* SnMnY₂O₆ in R3: HSE06 calculated largest spacing between adjacent energy levels near the Fermi level 3.138 eV, calculated electronic gap between occupied and empty levels 3.138 eV, maximum site-projected spin moment 4.561 μ_B
* MoW₃S₂Se₆ in Cm, neutral S-on-W antisite defect (S_W) (next to 6 Se), cell size N_atoms = 24: LDA calculated largest spacing between adjacent energy levels near the Fermi level 0.331 eV, calculated electronic gap between occupied and empty levels 0.000 eV
* CdMgSe₂ in P4̄m2, substitutional As on the Se site (As_Se), sublattice concentration 1/16: PBEsol calculated largest spacing between adjacent energy levels near the Fermi level 1.091 eV, calculated electronic gap between occupied and empty levels 0.000 eV
* GaInSSe, substitutional Si on the Ga site (Si_Ga) in a sheet, sublattice concentration 1/9: PBEsol calculated largest spacing between adjacent energy levels near the Fermi level 1.117 eV, calculated electronic gap between occupied and empty levels 0.000 eV
* GaScN₂ in C2/m, neutral Ga-site vacancy (V_Ga), cell size N_atoms = 32: r2SCAN calculated largest spacing between adjacent energy levels near the Fermi level 1.842 eV, calculated electronic gap between occupied and empty levels 0.000 eV
* Zn₇HgS₇Te in Pm: PBEsol calculated largest spacing between adjacent energy levels near the Fermi level 0.480 eV, calculated electronic gap between occupied and empty levels 0.480 eV
* Sr3Hf3HO8 in I4, far pair: HSE06 (remark: doubtful: a hybrid seldom loses a moment, so this one has probably kept a false state from its start) calculated largest spacing between adjacent energy levels near the Fermi level 4.851 eV, calculated electronic gap between occupied and empty levels 0.000 eV, total magnetization of the cell 0.000 μ_B, maximum site-projected spin moment 0.000 μ_B
* rhombohedral double perovskite TaBiBa₂O₆, substitutional vanadium on the Bi site, sublattice concentration 1/4: HSE06 (remark: doubtful) calculated largest spacing between adjacent energy levels near the Fermi level 2.126 eV [observed: TaBiBa2O6 (R-3): band gap 3.2 eV (film, 40 nm, optical absorption)]
* Cu₂BaO₄ in I4₁/a, substitutional S on the O site (S_O), sublattice concentration 1/16: r2SCAN calculated largest spacing between adjacent energy levels near the Fermi level 0.671 eV, calculated electronic gap between occupied and empty levels 0.671 eV
* rhombohedral AlBiO₃ in R3c, substitutional vanadium on the Al site, 7.14% V substitution: PBEsol calculated largest spacing between adjacent energy levels near the Fermi level 2.300 eV, calculated electronic gap between occupied and empty levels 0.000 eV
* ZnMgO₂ in P3m1, substitutional Sn on the Zn site (Sn_Zn), sublattice concentration 1/9: LDA calculated largest spacing between adjacent energy levels near the Fermi level 1.230 eV, calculated electronic gap between occupied and empty levels 1.230 eV [observed: ZnMgO2 (alloy, P63mc): band gap 4.5 eV (film)]
* MnS in Cmc21, Cl substituting for S, 1 in 16: HSE06 calculated largest spacing between adjacent energy levels near the Fermi level 2.972 eV, calculated electronic gap between occupied and empty levels 0.097 eV, total magnetization of the cell 1 μ_B, maximum site-projected spin moment 4.311 μ_B
* BiBa₄I₅ in Immm, neutral Ba-site vacancy (V_Ba) (6-fold site), cell size N_atoms = 30: DD-RSH-CAM (remark: doubtful) calculated largest spacing between adjacent energy levels near the Fermi level 1.292 eV
* AlWO₄ in C2/m, substitutional Hf on the Al site (Hf_Al), sublattice concentration 1/6: r2SCAN (remark: doubtful: the cell's symmetry or starting geometry may have kept it from a lower structure) calculated largest spacing between adjacent energy levels near the Fermi level 0.756 eV, calculated electronic gap between occupied and empty levels 0.000 eV
* NbTa₃O₁₀ in P1, neutral Ta-site vacancy (V_Ta) (site 1 of 3), cell size N_atoms = 28: DD-RSH-CAM calculated largest spacing between adjacent energy levels near the Fermi level 4.775 eV, calculated electronic gap between occupied and empty levels 4.775 eV, total magnetization of the cell 1 μ_B, maximum site-projected spin moment 0.516 μ_B
* In₂Ba₃O₆ in I4/mmm, substitutional Cs on the Ba site (Cs_Ba) (22-fold site), sublattice concentration 1/9: r2SCAN calculated largest spacing between adjacent energy levels near the Fermi level 1.460 eV, calculated electronic gap between occupied and empty levels 0.000 eV [observed: undoped In2Ba3O6 (tetragonal, I4/mmm): band gap 2.8 eV (powder)]
* Ca₂SrO₃ in P3̄m1: DD-PBE0 calculated largest spacing between adjacent energy levels near the Fermi level 5.782 eV, calculated electronic gap between occupied and empty levels 5.782 eV
* Cs₃H₂F in P3̄m1, neutral Cs-site vacancy (V_Cs) (next to 3 F and 3 H), cell size N_atoms = 24: r2SCAN+D3(BJ)-ATM calculated largest spacing between adjacent energy levels near the Fermi level 3.197 eV, calculated electronic gap between occupied and empty levels 0.000 eV
* Al₂GaInN₄ in Pm, neutral N-site vacancy (V_N) (site 1 of 8), cell size N_atoms = 32: RS-DDH (remark: doubtful: the moment doesn't fit the electron count, so bands are partly filled on this k-mesh) calculated largest spacing between adjacent energy levels near the Fermi level 2.500 eV, calculated electronic gap between occupied and empty levels 0.000 eV, total magnetization of the cell 0.750 μ_B, maximum site-projected spin moment 0.038 μ_B
* 6H-zinc sulfide, substitutional Mn on the Zn site (Mn_Zn) (site 3 of 3), sublattice concentration 1/18: HSE06 calculated largest spacing between adjacent energy levels near the Fermi level 3.155 eV, calculated electronic gap between occupied and empty levels 3.155 eV, total magnetization of the cell 5 μ_B, maximum site-projected spin moment 4.441 μ_B [observed: undoped ZnS (6H, P63mc): band gap 3.84 eV]
* Ca2PtO4 in Cmmm, neutral Ca vacancy, 28-atom cell: HISS calculated largest spacing between adjacent energy levels near the Fermi level 2.137 eV, calculated electronic gap between occupied and empty levels 0.832 eV, total magnetization of the cell 2 μ_B, maximum site-projected spin moment 0.448 μ_B
* Bi₃Sb₃S₂Te₇ in P1, substitutional As on the Te site (As_Te) (site 1 of 7), sublattice concentration 1/14: HSE06+D3(BJ) calculated largest spacing between adjacent energy levels near the Fermi level 0.548 eV, calculated electronic gap between occupied and empty levels 0.000 eV
* tetragonal SrHfO3 in I4/mcm, Sc substituting for Sr, 1 in 6: HSE06 (remark: doubtful: the cell's symmetry or starting geometry may have kept it from a lower structure) calculated largest spacing between adjacent energy levels near the Fermi level 4.164 eV, calculated electronic gap between occupied and empty levels 1.455 eV [observed: undoped SrHfO3 (cubic perovskite, Pm-3m): band gap 6.1 eV]
* cubic double perovskite strontium aluminum tantalate, substitutional Pt on the Al site (Pt_Al), sublattice concentration 1/4: N12-SX calculated largest spacing between adjacent energy levels near the Fermi level 2.718 eV, calculated electronic gap between occupied and empty levels 0.000 eV
* Ruddlesden–Popper Sr3Ti2O7 in I4/mmm: HSE06 calculated largest spacing between adjacent energy levels near the Fermi level 3.415 eV, calculated electronic gap between occupied and empty levels 3.415 eV [observed: band gap 3.44 eV (powder, 295 K, diffuse reflectance)]
* antarcticite (CaH₁₂O₆Cl₂), neutral O-site vacancy (V_O) (4-fold site), cell size N_atoms = 42: HSE06 calculated largest spacing between adjacent energy levels near the Fermi level 6.747 eV, calculated electronic gap between occupied and empty levels 6.747 eV
* Li17CoO18 in Cm, close pair: HSE06 calculated largest spacing between adjacent energy levels near the Fermi level 2.471 eV, calculated electronic gap between occupied and empty levels 2.471 eV, total magnetization of the cell 4 μ_B, maximum site-projected spin moment 1.816 μ_B
* CdSiP2 in I-42d, Sn substituting for Cd, 1 in 8: r2SCAN calculated largest spacing between adjacent energy levels near the Fermi level 0.521 eV, calculated electronic gap between occupied and empty levels 0.000 eV [observed: undoped CdSiP2 (I-42d): band gap 2.2 eV]
* AuPSe4 in P-1, Ge substituting for P, 1 in 6: LDA calculated largest spacing between adjacent energy levels near the Fermi level 0.487 eV, calculated electronic gap between occupied and empty levels 0.000 eV
* berndtite (tin disulfide) in P3̄m1, substitutional Li on the Sn site (Li_Sn), 25% Li substitution: r2SCAN calculated largest spacing between adjacent energy levels near the Fermi level 0.898 eV, calculated electronic gap between occupied and empty levels 0.000 eV [observed: SnS2 (P-3m1): band gap 2.22 eV (single crystal, n-type, grown by chlorine vapor transport)]
* Hf3ZrO8 in C2/m, Ge substituting for Hf (site 1 of 2), 1 in 12: SG4 calculated largest spacing between adjacent energy levels near the Fermi level 3.129 eV, calculated electronic gap between occupied and empty levels 3.129 eV
* BaH₂O₇Br₂ in C2/c, neutral native O interstitial (Oᵢ), cell size N_atoms = 24: PBE0 calculated largest spacing between adjacent energy levels near the Fermi level 6.420 eV, calculated electronic gap between occupied and empty levels 6.420 eV